Computed values

| Compound | Symmetry | Method | Calculated band gap [eV] | expt. |
|---|---|---|---|---|
| orthorhombic HfRu2Se6 | Pnnm | r²SCAN+rVV10 | 0.0 | - |
| monoclinic PdSeO3 | P21/m | DFT-HSE06 | 2.8 | PdSeO3 (P21/m): optical gap = 2.71 eV (nanostructure, 2 layers, UV-vis absorption) |
| rhombohedral Rb3PbO | R-3m | HSE06 with spin-orbit coupling | 0.5 | - |
| cubic LaAlO3 | Pm-3m | DFT-HSE06 | 4.9 | LaAlO3 (R-3c): band gap = 5.6 eV (single crystal, optical measurement) |
| tetragonal Sr2TiSiO6 | I41/amd | DFT-HSE06 | 3.5 | - |
| tetragonal NaBa3Sc2InAs2O5 | I-4m2 | DFT-HSE06 | 1.7 | - |
| rhombohedral Sr3As4O12Br2 | R-3 | r²SCAN+rVV10 | 3.8 | - |
| rhombohedral La2MoO6 | R-3 | DFT-HSE06 | 3.9 | La2MoO6 (I-42m): band gap = 3.65 eV (powder, absorption edge from reflection spectrum) |
| tetragonal MgZn3Se4 | I-42m | DFT-HSE06 | 2.7 | - |
| Ni6FeO7 | Amm2 | r²SCAN+U | 1.9 | - |
| defect chalcopyrite HgGa2Se4 | - | DD-r²SCANH with spin-orbit coupling | 2.0 | band gap = 1.95 eV (300 K, unpolarized, optical absorption) |
| orthorhombic Co2O3 | Pbcn | DFT-r2SCAN | 1.2 | Co2O3 (phase not stated): band gap = 1.8 eV (approximate value) |